crystal  space group  system  measured  theory  result
Y₅PtAu₄ intermetallic  P4/mmm, tetragonal  (1 0 1) facet, film thickness 3.5 Å  -  HSE12s  electronic density of states near the Fermi level (within about 0.2 eV) 1.171 states/eV per atom
TiAuZn2  F-43m  (110) surface, 11.0 Å film  -  HSE06  electronic density of states near the Fermi level (within about 0.2 eV) 0.259 states/eV per atom
HfTa5Mo4  P4/mmm  (101) surface, 6.3 Å film  -  r2SCAN+SOC  electronic density of states near the Fermi level (within about 0.2 eV) 1.089 states/eV per atom
platinum telluride Pt₂Te  P6₃/mmc, hexagonal  (0001) facet, film thickness 13.0 Å  -  PBEsol  electronic density of states near the Fermi level (within about 0.2 eV) 0.376 states/eV per atom
zirconium indium nitride Zr₂InN  -  film with its surfaces parallel to the (112̄0) planes, roughly 10 angstroms thick, using the ordered phase's crystallographic axes, outermost indium atoms replaced by bismuth  -  SG4  electronic density of states near the Fermi level (within about 0.2 eV) 0.498 states/eV per atom
FeAl intermetallic  Imma, orthorhombic  -  FeAl (Pm-3m): ordered moment = 0 μB (for Fe)  MS-PBEl  electronic density of states near the Fermi level (within about 0.2 eV) 0.738 states/eV per atom; Fermi velocity averaged over the Fermi surface 3.069 10⁵ m/s; spin polarization near the Fermi level -57.63 %; max. atomic spin moment m_s 2.188 Bohr magnetons
Co2AgSn4  R-3m  (10-11) surface, 10.7 Å film  -  LDA  electronic density of states near the Fermi level (within about 0.2 eV) 0.777 states/eV per atom
AgCu₅ intermetallic  Cmmm, orthorhombic  -  -  BEEF-vdW  electronic density of states near the Fermi level (within about 0.2 eV) 0.292 states/eV per atom
SrIrCuZn  R3m  -  -  mBEEF  electronic density of states near the Fermi level (within about 0.2 eV) 0.418 states/eV per atom; Fermi velocity averaged over the Fermi surface 4.998 10⁵ m/s
Pt3 S2 Se2 Te2  Cm, monoclinic  -  -  SG4  electronic density of states near the Fermi level (within about 0.2 eV) 0.302 states/eV per atom
Sr₅MgIn₄ intermetallic  P4/mmm, tetragonal  (1 1 0) facet, film thickness 5.7 Å  -  HSE12s  electronic density of states near the Fermi level (within about 0.2 eV) 0.739 states/eV per atom
Au₅Al intermetallic  P6̄2m, hexagonal  (101̄0) facet, film thickness 8.6 Å  -  HSE06  electronic density of states near the Fermi level (within about 0.2 eV) 0.269 states/eV per atom